Formula  Symmetry  Theory  Calculated band gap E_g [eV]  measured
PbTl2TeCl2  I4/mmm  HSE  1.5  -
3R-molybdenum diselenide  R3m  HSE  1.4  MoSe2 (R3m): optical gap = 1.54 eV (nanostructure, 1 layer, photoluminescence)
Al10Si2O19  Pm  r²SCAN  4.7  -
Li2CuAs  F-43m  HSE  1.4  -
ScIrB2O6  R-3  G0W0 with spin-orbit coupling  4.1  -
Si3C2S2  P-4m2  HSE  0.7  -
ordered Na1.5Li1.5Ge  P6_3/mcm  r²SCAN  0.0  -
YInN2  P3m1  HSE  1.9  -
In2KO3  I4/mmm  HSE  2.3  -
LiSc3Au4  Im-3m  GGA-PBEsol  0.0  -
Ca3Hg3Sb4  I-43d  HSE  0.6  -
Cs2GaAlSe4  C2  HSE  3.5  -
Ge5Te3SeS  R3m  HSE  0.7  -
Sn4Ag3KGe3Si3As12  C2  HSE  0.8  -
Y4SbTe3  Pm-3m  r²SCAN  0.0  -
LiIn3AlAs3Se2  Imm2  r2SCAN+rVV10  0.9  -
BeZr4SiB6  Pmm2  r²SCAN  0.0  -
Na6ZnO4  P63mc  HSE  3.2  -
NbTa7Lu8Ra16O48  Fm-3m  PBE0  5.7  -
Al2ScLuO6  Pmn2_1  r²SCAN  5.4  -
Co2Ge3Te3  R-3  HSE  0.8  -
In2SiTe  I-42d  HSE  1.1  -
MgAl2SiAs4  P-42m  HSE  1.1  -
In4K4Ge19  P-43n  HSE  0.6  -